DFT results

H1 Li1 S1 in Ama2, strained +2.25% in shear between [001] and [010] / PW91 / calculated minimum direct band gap: 3.390 eV
Ge1 Hf1 O8 Ti2 in Pmmm / r2SCAN+rVV10 / calculated minimum direct band gap: 1.763 eV
SnGeS3Se in Ima2 / PW91 (remark: doubtful: the gap is so narrow that the bands may be crossed or inverted) / calculated minimum direct band gap: 0.255 eV
cubic ZnS, (001) plane strained biaxially by +1% / HSE06@PBE / calculated minimum direct band gap: 3.318 eV [experiment: unstrained ZnS (sphalerite, F-43m): band gap = 3.7 eV (0 K)]
TiO2 in P3121, +1.6% uniaxial strain along [1-100], other dimensions held / GFN1-xTB (tight binding) / calculated minimum direct band gap: 3.157 eV [experiment: unstrained TiO2 (anatase, I41/amd): smallest direct gap = 3.98 eV (experiment quoted from earlier work)]
indium gallium aluminum sulfide In$_{2}$GaAlS$_{6}$ in Cm, under biaxial strain of +3% in the (010) plane, other dimensions fixed / HSE06@PBE / calculated minimum direct band gap: 2.382 eV
Bi2 Ge1 S2 Te2, free-standing 2D crystal, uniaxial ΔL/L$_{0}$ = +0.8% along the in-plane direction orthogonal to a shortest lattice vector / HSE06 / calculated minimum direct band gap: 1.583 eV
F1 S3 Sc1 Zn2 in P$\bar{6}$m2 / LAK / calculated minimum direct band gap: 2.254 eV
molybdenum telluride MoTe$_{2}$, free-standing 2D crystal / HSE06@PBE / calculated minimum direct band gap: 1.606 eV
PbFI in P4/nmm / HSE06@PBE / calculated minimum direct band gap: 2.665 eV
C5 Si3 Sn2 in P3m1 / optB88-vdW / calculated minimum direct band gap: 2.378 eV
I1 Mg1 P1 Zn1 in P3m1, (0001) plane strained biaxially by -0.8% / PBEsol / calculated minimum direct band gap: 0.788 eV
lithium indium fluoride Li$_{3}$InF$_{6}$ in Fm$\bar{3}$m / HSE06@PBE / calculated minimum direct band gap: 7.044 eV
Al3 As4 In2 Sb1 in Cm / PBE (remark: doubtful: the gap is so narrow that the bands may be crossed or inverted) / calculated minimum direct band gap: 0.109 eV
Ge1 N1 Na1 O1 in Pca2$_{1}$, strained +1.5% in shear between [001] and [010] / PBE / calculated minimum direct band gap: 3.028 eV
B1 In1 N2 in P$\bar{6}$2m / r2SCAN / calculated minimum direct band gap: 1.645 eV